Calculated properties

Fe₆Ni₇V [P4/mmm], P = 1.5 GPa by PET-OMat-S (machine-learned potential) -> cell volume per atom 11 Å³/atom
CuF₂O₂PbSr [Cmcm] by PBEsol -> density of states N(E) averaged over approximately E_F ± 0.4 eV 0.244 states/eV per atom, Voigt–Reuss–Hill shear modulus 40.72 GPa, Hill Young's modulus E_H 107.6 GPa, Poisson's ratio (Voigt–Reuss–Hill average) 0.321, polycrystalline longitudinal sound velocity 4.702 km/s, polycrystalline transverse sound velocity 2.412 km/s
S₂SeSn₇Te₄ [R3m] by r2SCAN -> ΔH_f -0.3 eV/atom
Se₄SiZn₂ [I4̄2d] by PBEsol -> hole effective mass (harmonic mean over directions) 1.066 m_e
gold trichloride (AuCl₃) [P2₁/c], +2.25% equibiaxial strain in (001), other strain components zero by r²SCAN+D3(BJ) -> threshold energy for strong absorption (10 per micrometer) 1.902 eV, reflectance R at λ = 589 nm 26.86 %, index of refraction n for 589 nm light 2.736, k (589 nm) 1.004, index of refraction n for 193 nm light 1.673, k (193 nm) 0.455
Sr3SnS4 [Pm-3m] by r2SCAN -> ΔH_f -2.0 eV/atom
Ga₂N₃P₃Sb₄ [P3m1] by rev-vdW-DF2 -> density of states N(E) averaged over approximately E_F ± 0.4 eV 0.366 states/eV per atom
Bi₃SbSe₂Te₄ [Pm], -2% equibiaxial strain in (010) by TM (remark: doubtful: the gap is so narrow that the bands may be crossed or inverted) -> theoretical E_gap 0.1 eV
Ru₃Ta₈Zn [P4/mmm] by WC -> density of states N(E) averaged over approximately E_F ± 0.4 eV 0.759 states/eV per atom
O₆PbSrTi₂ [P4/mmm] by PBEsol -> theoretical E_gap 1.9 eV [experimental value: Pb0.5Sr0.5TiO3 (alloy): optical gap = 3.55 eV (film)]
platinum (Pt) [Im3̄m] by SevenNet-l3i5 (machine-learned potential) -> cell volume per atom 16 Å³/atom [experimental value: Pt (Fm-3m): volume = 15.09 Å³/atom (diffraction)]
CuInTe2 [Pmn21], -3% biaxial strain in the (001) plane by PBEsol -> theoretical E_gap 0.0 eV [experimental value: unstrained CuInTe2 (chalcopyrite, I-42d): band gap = 0.98 eV]
NpSi₃ [P4/mmm], +1.6% equibiaxial strain in (001) by r2SCAN -> density of states N(E) averaged over approximately E_F ± 0.4 eV 0.672 states/eV per atom, maximum site-projected spin moment 2.993 μ_B, strain energy 5.854 meV/atom, average in-plane normal stress (+ tensile, − compressive) 3.607 GPa
Ga₃GeSr₄ [Pmm2] by r2SCAN -> a-axis length 4.363 Å, b-axis length 4.730 Å, length of lattice vector c 11.86 Å, mass density 4.290 g/cm3, average nearest-neighbour interatomic distance 2.984 Å
Ge₂Ni₇Si₂ [P3m1], P = 6 GPa by WC -> density of states N(E) averaged over approximately E_F ± 0.4 eV 0.504 states/eV per atom
As2Se5 [C2/m] by LDA -> density of states N(E) averaged over approximately E_F ± 0.2 eV 0.074 states/eV per atom
C₁₂H₁₄N₄O₆Zn [P1̄] by r²SCAN+D3(BJ) (remark: doubtful) -> hole effective mass (harmonic mean over directions) 2.864 m_e
CCl₂Se₄ [Pna2₁] by PET-OMat-S+D3(BJ) (machine-learned potential) (remark: without LO-TO splitting) -> highest Γ-point phonon frequency 897 1/cm
MnPd₅ [Cmmm] by MACE-MPA-0 (machine-learned potential) -> ΔH_f -0.2 eV/atom
Cu₃Ta [P6̄m2] by PET-OMat-S (machine-learned potential) -> lowest zone-center optical phonon frequency (negative if imaginary) 68.07 1/cm
Zr3S2Se2Te2 [P3m1], P3m1 order with 26% unlike pairs by rev-vdW-DF2 -> cell volume per atom 27 Å³/atom
C4H12Br4FeP [F-43m] by SevenNet-l3i5+D3(BJ) (machine-learned potential) -> cell volume per atom 15 Å³/atom
C₁₀H₁₈Br₂N₄S₂Sn [P1̄], -2.4% [010] uniaxial strain by rVV10 (remark: doubtful: the cells may differ in a second way, such as a distortion that only some of them made, so their differences needn't come from the stated change) -> cell volume per atom 11 Å³/atom [experimental value: unstrained C10H18Br2N4S2Sn (P-1): volume = 11.75 Å³/atom (293 K, diffraction)]
AlCdPt₆ [P4/mmm], same cell size and shape as Pt₆InAl by PET-OMat-S (machine-learned potential) -> bulk elastic modulus 188 GPa